DFT results

Within DFT-LDA, the (100) face of Fe-Co compound Fe<sub>4</sub>Co [C2/m] (6.9 Å film) (remark: doubtful: it includes the strain energy of another functional's geometry) is found to have an E<sub>surf</sub> of 4.03 J/m².
Within GGA-PBEsol, V<sub>Se</sub><sup>0</sup> in a sheet of germanium monoselenide (36-atom cell) is found to have a calculated width of the largest electronic gap close to E<sub>F</sub> of 0.462 eV and a calculated ε(lowest unoccupied) − ε(highest occupied) of 0.462 eV.
Within optB88-vdW, Bi<sub>Sn</sub> in Hf<sub>2</sub>SnTe<sub>6</sub> (hafnium tin telluride) [P-3m1] (1 in 4) (remark: doubtful: it includes the strain energy of another functional's geometry) is found to have a substitution energy E<sub>sub</sub> of 0.32 eV.
The (11-20) face of ScZnInO<sub>4</sub> (scandium zinc indium oxide) [R3m] (8.5 Å film) was studied in r2SCAN meta-GGA, where its EA equals 3.17 eV.
HfZr2Ti2N5 [Cm] was studied in GGA-PBE, where its density of states within about 0.4 eV of the Fermi energy equals 0.378 states/eV per atom.
Within DFT-LDA, Hf2S2SeTe [Pm] (remark: doubtful: it includes the strain energy of another functional's geometry) is found to have a ΔH<sub>f</sub> of -1.37 eV per atom.
The (11-20) surface of SnGe4STe4 [R3m] (4.2 Å film) was studied in r2SCAN meta-GGA (remark: doubtful: it includes the strain energy of another functional's geometry), where its E<sub>surf</sub> equals 0.17 J/m².
Within HSE06 hybrid DFT, LAH(110) surface [P-43m] (11.3 Å film) is found to have an ionization potential of 7.92 eV.
Within GGA-PBEsol, In<sub>7</sub>As<sub>6</sub>Sb [I-4m2] is found to have a calculated ε(lowest unoccupied) − ε(highest occupied) of 0.000 eV.
CdBrCl [Cm] was studied in PBE+D3(BJ), where its theoretical density equals 4.621 g cm⁻³, its mean distance to the closest neighbouring atom equals 2.697 Å, its lattice constant a equals 6.802 Å, its cell parameter along the b axis equals 11.77 Å, its c equals 6.576 Å and its interaxial angle β in the conventional cell equals 111.1 °.
Within GGA-PBE, V<sub>Ga</sub><sup>0</sup> in gallium(III) arsenide [I-4m2] (under -2% of biaxial strain in the (001) plane, 32-atom cell) is found to have a calculated width of the largest electronic gap close to E<sub>F</sub> of 0.212 eV and a calculated ε(lowest unoccupied) − ε(highest occupied) of 0.000 eV. In the lab, undoped GaAs (phase not stated) shows a band gap of 1.4 eV (n+ layer, rounded value).
Ga5AlSb6 [C222] was studied in GGA-PBEsol, where its lattice constant a equals 6.124 Å, its cell parameter along the b axis equals 18.35 Å and its c equals 6.124 Å.
Within GGA-PBEsol, Si<sub>Ge</sub><sup>0</sup> (site 1 of 2) in Si<sub>2</sub>CGe [P3m1] (32-atom cell) is found to have a mean outward relaxation of the nearest neighbours around the defect of -0.036 Å and a maximum host-atom displacement of 0.073 Å.
The (001) surface of beta-FeB [Pnma] (7.9 Å film) was studied in GGA-PBE, where its density of states within about 0.2 eV of the Fermi energy equals 0.595 states/eV per atom, its spin polarization near the Fermi level equals -31.38 % and its largest single-site spin moment (m<sub>max</sub>) equals 2.221 μ_B.
Within rev-vdW-DF2, V<sub>W</sub><sup>0</sup> (site 2 of 2) in NbW<sub>2</sub>MoSe<sub>8</sub> (niobium tungsten molybdenum selenide) [Pmm2] (24-atom cell, from the pure elements) is found to have a defect formation energy of 4.63 eV.
Within GGA-PBE, Mg3ZnO4 [R-3m] is found to have a calculated width of the largest electronic gap close to E<sub>F</sub> of 3.141 eV and a calculated ε(lowest unoccupied) − ε(highest occupied) of 3.141 eV.
A 2D sheet of InTeI was studied in HSE06@PBE, where its EA equals 3.94 eV.
Within HSEsol, a 2D sheet of PbSnBr<sub>6</sub> (lead tin bromide) [R3] (1 layer) is found to have a calculated smallest direct gap of 2.717 eV.
The (10-10) surface of MgZnO2 [R-3m] (3.5 Å film) was studied in MACE-MPA-0 (machine-learned potential), where its E<sub>surf</sub> equals 1.39 J/m².
Within GGA-PBE, Cs5Ca2As3 [I4/mmm] is found to have a shear modulus (VRH average) of 10.19 GPa, a polycrystalline Young's modulus (Hill) of 25.57 GPa, an elastic modulus C<sub>11</sub> of 31.58 GPa, an elastic modulus C<sub>12</sub> of 15.20 GPa, an elastic modulus C<sub>13</sub> of 8.14 GPa and an elastic modulus C<sub>33</sub> of 30.95 GPa.
CsCNO(100) surface [Pnma] (11.7 Å film) was studied in GGA-PBE, where its ionization potential equals 5.66 eV.
copper(II) oxide(101) surface [P4<sub>2</sub>/mmc] (7.7 Å film) was studied in PBE+D3(BJ), where its work function φ equals 5.43 eV. When CuO (C2/c) is measured, the work function is 5.34 eV (photoelectric threshold of semiconductor, surface possibly not fully clean).
boron nitride [P-6m2] was studied in HSE06 hybrid DFT, where its calculated smallest direct gap equals 5.809 eV. As measured, BN (hexagonal (layered), P63/mmc) has a smallest direct gap of 6.42 eV (film, 300 K, photocurrent excitation spectroscopy).
Within GGA-PBE, V<sub>W</sub><sup>0</sup> in TaWSi<sub>4</sub> (tantalum tungsten silicide) [C2/m] (36-atom cell) is found to have a density of states within about 0.4 eV of the Fermi energy of 0.292 states/eV per atom.
Within r2SCAN meta-GGA, a 2D sheet of GST-124 [R3m] (2 layers) (remark: doubtful) is found to have an ionization potential of 5.18 eV.
t-hafnium dioxide was studied in GGA-PBE (remark: doubtful: it includes the strain energy of another functional's geometry), where its ΔH<sub>f</sub> equals -3.57 eV per atom. In the lab, HfO2 (monoclinic, P21/c) shows a formation enthalpy of -1144.7 kJ/mol (298 K).
Within vdW-DF-cx, S substituting for As (next to 6 Ir and 3 Sc) in ScIrAs [P-62m] (16.7% S) is found to have a density of states within about 0.4 eV of the Fermi energy of 0.426 states/eV per atom.
Within PBE+D3(BJ), the (11-20) surface of Ga2AsSb [P3m1] (4.2 Å film) is found to have an ionization potential of 5.30 eV.
P<sub>O</sub> (site 1 of 2) in ZrHfGe<sub>2</sub>O<sub>8</sub> [I-4] (1 in 16) was studied in revTPSS, where its calculated width of the largest electronic gap close to E<sub>F</sub> equals 1.083 eV and its calculated ε(lowest unoccupied) − ε(highest occupied) equals 0.133 eV.
A (111)-oriented slab of calcium difluoride (about 13 Å thick, with H for the outermost F) was studied in r2SCAN meta-GGA, where its EA equals 1.17 eV.
Au<sub>Cu</sub> in CuSnO<sub>2</sub> (copper tin oxide) [P4mm] (1 in 8) was studied in DFT-LDA (remark: doubtful), where its density of states within about 0.4 eV of the Fermi energy equals 0.410 states/eV per atom.
Yb<sub>Ti</sub> in TiSi<sub>2</sub>O<sub>6</sub> [C222] (1 in 4) was studied in GGA-PBEsol, where its lattice constant a equals 5.122 Å, its cell parameter along the b axis equals 9.653 Å, its c equals 5.885 Å, its mean dopant–neighbour distance over the 4 closest atoms equals 2.042 Å and its volume change per atom equals 3.040 %.